DFT results

## triclinic AlGaMgS$_3$Se (No. 1)
SOGGA results
cell volume per atom: 22.2 Å³ per atom

## monoclinic ordered In$_{0.6}$Al$_{0.4}$As$_{0.4}$Sb$_{0.6}$ (No. 8), ε$_{biax}$ = +1% in the (001) plane
DFT (PBEsol) results
cell volume per atom: 30.0 Å³ per atom

## MgHg5S2Te4 (P3m1)
PET-OMat-S (machine-learned potential) results
cell volume per atom: 33.1 Å³ per atom

## tetragonal SnGa$_3$Zn$_4$Sr$_2$ (No. 115)
PET-OMat-S (machine-learned potential) results
cell volume per atom: 22.0 Å³ per atom

## tetragonal Li$_2$Au$_2$La (No. 139), ε$_{biax}$ = +1.6% in the (001) plane
PBEsol+D3(BJ) results
cell volume per atom: 19.7 Å³ per atom

## rhombohedral C$_4$Cl$_3$CoO$_4$Si (No. 146), pressurized to 4.5 GPa
rVV10 results
cell volume per atom: 15.4 Å³ per atom

## tetragonal Hf$_3$Te$_2$ (No. 139), ε$_{biax}$ = -1.2% in the (001) plane
HSE06+D3(BJ) results
cell volume per atom: 22.5 Å³ per atom

## orthorhombic AlZn$_2$NSe$_2$ (No. 36)
DFT (r2SCAN) results
cell volume per atom: 17.9 Å³ per atom

## rhombohedral Hg$_2$CdS$_2$Se (No. 160), ε$_{biax}$ = -2.25% in the (0001) plane
DFT (r2SCAN) results
cell volume per atom: 26.4 Å³ per atom

## tetragonal Mo$_2$Hf$_3$C$_3$N$_2$ (No. 139)
SevenNet-0 (machine-learned potential) results
cell volume per atom: 11.6 Å³ per atom

## tetragonal IrTaGe (No. 111)
r2SCAN+D3(BJ) results
cell volume per atom: 18.1 Å³ per atom

## tetragonal ordered Ga$_{0.5}$Al$_{0.5}$Se (No. 140), ε$_{biax}$ = +1.5% in the (001) plane
PET-MAD-S 1.6 (machine-learned potential) results
cell volume per atom: 24.6 Å³ per atom

## hexagonal iron monosilicide (No. 191)
DFT (LDA) results
cell volume per atom: 12.3 Å³ per atom

## Ba6Se4S (C2/m)
PET-OMat-S (machine-learned potential) results
cell volume per atom: 39.6 Å³ per atom

## PbZn3Se4 (R3m)
DFT (r2SCAN) results
cell volume per atom: 26.0 Å³ per atom

## trigonal NbGe$_2$O$_6$ (No. 162)
mBEEF results
cell volume per atom: 10.1 Å³ per atom

## Ag2B2SSe3 (P1), P1 order with 50% unlike pairs
DFT (PBEsol) results
cell volume per atom: 17.7 Å³ per atom

## orthorhombic Zr$_2$Te (No. 63), ε$_{biax}$ = -3% in the (010) plane
DFT (PBEsol) results
cell volume per atom: 20.8 Å³ per atom

## zincblende zinc polonide
GAM results
cell volume per atom: 35.9 Å³ per atom
measured: volume = 31.39 Å³/atom (diffraction)

## BaAl2Zr2O8 (P-3)
DFT (r2SCAN) results
cell volume per atom: 17.8 Å³ per atom

## orthorhombic Pt$_7$Ge$_4$ (No. 44)
DFT (PBEsol) results
cell volume per atom: 16.0 Å³ per atom

## trigonal BeCd$_2$Mg$_3$Se$_6$ (No. 156)
hybrid DFT (HSE06) results
cell volume per atom: 25.7 Å³ per atom

## tetragonal Ni$_4$PtCo$_4$ (No. 139), -2.4% uniaxial deformation along [100]
SevenNet-l3i5 (machine-learned potential) results
cell volume per atom: 11.3 Å³ per atom

## monoclinic SnBa$_3$Te$_3$S (No. 8)
PET-OMAD-S (machine-learned potential) results
cell volume per atom: 36.9 Å³ per atom